First-principles data

[PBEsol] Pb4SnSe5 (No. 139): volume = 28.0 Å³/atom
[r2SCAN] Li3Fe3PdO8 (R-3m): volume = 9.8 Å³/atom
[r2SCAN] HfTi3Si4 (No. 47), under an applied pressure of 5 GPa: volume = 14.6 Å³/atom
[rev-vdW-DF2] BiAlSb2Te6 (No. 160), +2.4% biaxial strain parallel to (0001): volume = 32.3 Å³/atom
[PBEsol] TaSbO5 (No. 107), under an applied pressure of 20 GPa: volume = 15.5 Å³/atom
[PET-OMat-S (machine-learned potential)] Cd2SSe (No. 123), under an applied pressure of 6 GPa: volume = 20.7 Å³/atom
[PBEsol] LiFeN (No. 186), +1.5% [0001] uniaxial strain: volume = 10.6 Å³/atom
[revPBE] tetragonal PbTiO3 (P4mm), -0.8% uniaxial strain along [001]: volume = 14.6 Å³/atom; vs experimental value: unstrained PbTiO3 (P4mm): volume = 12.62 Å³/atom (298 K, diffraction)